First-principles data

| Compound | Symmetry | System | Method | Remark | Result | lab value |
|---|---|---|---|---|---|---|
| tetragonal CoPd4Ni2Cu | No. 99 | (001)-plane biaxial strain: -1% | HSE06 hybrid DFT | doubtful: it relaxed to a cell whose proportions differ from the given one's by over 8% | net magnetization 0.7 Bohr magnetons per atom | - |
| orthorhombic C12H8O4S4 | No. 20 | (001)-plane biaxial strain: -2.4% | r2SCAN+D3(BJ) | - | lattice parameter a 3.842 Å; lattice constant b 29.05 Å; c 10.40 Å; mass density 1.971 g/cc; mean nearest-neighbour distance 1.260 Å; minimum first-shell coordination distance d_min of O 0.973 Å | C12H8O4S4 (C2221): a = 3.999, b = 29.96, c = 10.493 Å (293 K, diffraction, on the paper's own axes) |
| h-BN | P63/mmc | -4.5% biaxial strain in the (0001) plane, other dimensions held | GFN1-xTB (tight binding) | doubtful | hole eff. mass (directional harmonic avg.) 1.141 m_e | - |
| cubic xenon | No. 225 | - | DFT-LDA | - | hole eff. mass (directional harmonic avg.) 1.007 m_e; G_Hill 3.17 GPa; E_Hill 8.14 GPa; elastic stiffness constant C11 8.82 GPa; elastic stiffness constant C12 4.93 GPa | - |
| antiperovskite Sc3InN | Pm-3m | +2.4% biaxial strain in the (111) plane | r2SCAN meta-GGA | doubtful | ΔE vs. the undeformed cell 15.49 meV per atom | - |
| tetragonal Ba4In | No. 87 | - | r2SCAN meta-GGA | - | E_f -0.3 eV/atom | - |
| rhombohedral Li2AgAsI6 | No. 148 | P = 2 GPa | HSE06 hybrid DFT | - | average volume per atom 30 A^3/atom | - |
| tetragonal Au2ZnSnS4 | No. 112 | - | r2SCAN meta-GGA | - | mass density 6.496 g/cc; mean nearest-neighbour distance 2.404 Å; lattice parameter a 5.718 Å; c 11.04 Å; average of the 4 shortest interatomic distances from the Au site 2.498 Å | - |